[GW (G0W0@PBE)] corundum (Al2O3), pressure: 10 GPa: theoretical band gap = 9.39 eV; vs expt.: Al2O3 (R-3c) at ambient pressure: band gap 9.0 eV
[PBEsol] Nb1 O4 Ti1 (I-4m2), pressure: 2.5 GPa: lattice constant a = 3.899 Å, lattice constant c = 9.408 Å, density = 4.755 g/cm³, mean distance to the nearest neighbour = 1.980 Å, shortest distance from O to its first shell of neighbours = 1.979 Å, longest distance from O to its first shell of neighbours = 2.010 Å
[EAM (force field)] Ag1 W3 (Cmmm), pressure: 4.5 GPa: volume = 16.3 Å³ per atom
[PBEsol] Ge2 Mo1 Si2 W1 (Cm), biaxially strained by +1% in the (001) plane: longest distance from W to its first shell of neighbours = 2.749 Å, strain normal to the (001) plane = -0.347 %
[PBE] AsGa2Al5N8 (P-42m): density = 4.149 g/cm³, mean distance to the nearest neighbour = 1.934 Å, lattice constant a = 4.515 Å, lattice constant c = 9.059 Å, mean distance from the As site to its 4 nearest neighbours = 2.145 Å
[r2SCAN] O5 Ta1 V1 (I4mm), fixed TaNbO5 cell: theoretical smallest direct gap = 0.271 eV
[PET-OMAD-S (machine-learned potential)] Ge (Cmcm) (remark: without LO-TO splitting): highest zone-center phonon = 289 cm⁻¹; vs expt.: Ge (diamond cubic, Fd-3m): highest zone-centre phonon 300.5 cm⁻¹ (300 K, micro-Raman spectroscopy)
[rev-vdW-DF2] F2 H1 Na3 (C2/m), uniaxial strain ε = -1.6% along [100]: theoretical band gap = 4.20 eV
[LDA] Hf1 S2 Se6 Sn3 (P3m1), biaxially strained by +1.6% in the (0001) plane: electron effective mass = 0.40 electron masses
[PBE] Cu2 Hg1 Se4 Si1 (I-4), biaxially strained by -1.6% in the (001) plane: lattice constant a = 5.620 Å, lattice constant c = 11.70 Å, density = 6.038 g/cm³, mean distance to the nearest neighbour = 2.406 Å, shortest distance from Si to its first shell of neighbours = 2.339 Å, longest distance from Si to its first shell of neighbours = 2.339 Å; vs expt.: unstrained Cu2 Hg1 Se4 Si1 (wurtz-stannite, Pmn21): density 6.248 g/cm³ (300 K, X-ray)
[PBE] NbCrP (Pnma): volume = 13.6 Å³ per atom
[rSCAN] Ga1 Ge1 (F-43m): volume = 23.5 Å³ per atom
[r2SCAN+D3(BJ)] demicheleite-(Br) (BiSBr), +3.6% strain along the [010] axis, no transverse cell relaxation (remark: doubtful): hole mass (harmonic mean over directions) = 1.232 m_e
[SCAN] Ge3 Si7 W5 (Fmm2), biaxially strained by +1.5% in the (001) plane: density of states within about 0.4 eV of the Fermi level = 0.135 states/eV per atom
[MACE-MPA-0+D3(BJ) (machine-learned potential)] Cl2 La1 Lu1 S2 (R3m), pressure: 6 GPa: volume = 22.5 Å³ per atom
[PBE] Hf1 Mo1 N2 (P4/mmm): formation energy = -0.94 eV per atom